Computed values

We ran vdW-DF-C09 on ordered Sn$_{0.5}$Ge$_{0.5}$O (space group Imma, orthorhombic) and found that its energy of formation is -1.33 eV/atom.
When AlGa$_2$SbAs$_2$ (space group P3m1, trigonal) is calculated with PW91 (remark: doubtful: it includes the strain energy of another functional's geometry), the energy of formation is -0.30 eV/atom.
When In$_2$BSb$_3$ (space group Imm2, orthorhombic) is calculated with PBE+D3, the energy of formation is 0.19 eV/atom.
We ran rSCAN on Ba$_2$ZrTiO$_6$ (space group Fm$\bar{3}$m, cubic) (remark: doubtful: it includes the strain energy of another functional's geometry) and found that its energy of formation is -3.51 eV/atom.
When AlI$_3$O$_9$ (space group P6$_3$, hexagonal) is calculated with DFT-LDA, the energy of formation is -0.89 eV/atom.
We ran PET-OMAD-S (machine-learned potential) on InSbTe$_3$ (space group C2/m, monoclinic) (remark: doubtful: it includes the strain energy of another functional's geometry) and found that its energy of formation is -0.12 eV/atom.
We ran DFT (PBEsol) on Li$_4$AuInSn$_2$ (space group R$\bar{3}$m, rhombohedral) and found that its energy of formation is -0.40 eV/atom.
Experiment gives HfTiO4 (orthorhombic alpha-PbO2 type, disordered, Pbcn) a formation enthalpy of -2034 kJ/mol (powder, 298 K, oxide-melt solution calorimetry with tabulated oxide enthalpies). When ordered Hf$_{0.5}$Ti$_{0.5}$O$_2$ (space group P$\bar{4}$m2, tetragonal) is calculated with RPBE (remark: doubtful: it includes the strain energy of another functional's geometry), the energy of formation is -3.01 eV/atom.